When InTaO4 (P2/c) is measured, the volume is 11.98 Å³/atom (diffraction).
Task: estimate the PBE result for InTaO4 (space group P-4m2).
Answer: volume 11.6 Å^3/atom

Q: What does r2SCAN give for monoclinic Ga3AsP2O12 (space group C2) ((001) in-plane biaxial strain of -1.6%) (remark: doubtful)?
A: The direction-averaged hole mass m_h (harmonic mean) is 3.333 m_0.

Q: What does LDA give for hexagonal ordered W0.5Mo0.5SbI (space group P-6m2)?
A: The volume is 23.1 Å^3/atom.

Task: estimate the PBE result for Cs2PbS3 (space group Cmcm).
Answer: electron effective mass m* 0.83 m_0

Q: What does GFN1-xTB (tight binding) give for W3MoSe8 (space group P-6m2) (remark: doubtful: it relaxed to a cell whose proportions differ from the given one's by over 8%)?
A: The volume is 19.0 Å^3/atom.

Task: estimate the LDA result for monoclinic PtVS4 (space group P2/m).
Answer: magnetic moment per atom 0.18 μB per atom

Q: What does LDA+SOC give for HfTa2C3 (space group Immm) (-1% biaxial strain in the (001) plane)?
A: The electronic density of states near the Fermi level (within about 0.2 eV) is 0.276 states/eV per atom.

Experimentally, In (I4/mmm) has a volume of 26.14 Å³/atom (diffraction).
Task: estimate the PBEsol result for In (space group C2/m).
Answer: volume 25.9 Å^3/atom

Q: What does GFN1-xTB (tight binding) give for hexagonal ordered W0.25Mo0.75S2 (space group P-6m2) (remark: doubtful: it relaxed to a cell whose proportions differ from the given one's by over 8%)?
A: The elastic constant C13 is 12.27 GPa, the elastic constant C33 is 82.77 GPa, the elastic constant C44 is 7.83 GPa and the Poisson's ratio (Voigt–Reuss–Hill average) is 0.291.

Task: estimate the LDA result for Ga2AlAs3 (space group P3m1).
Answer: formation energy from the elements -0.38 eV atom⁻¹

Task: estimate the HSE06 result for a sheet of WSe2 (+6% uniaxial strain in its plane, at right angles to a shortest lattice vector).
Answer: work function 5.05 eV

Task: estimate the PBE result for rhombohedral Ga2InScO6 (space group R3) ((0001) in-plane biaxial strain of +1%).
Answer: volume 11.4 Å^3/atom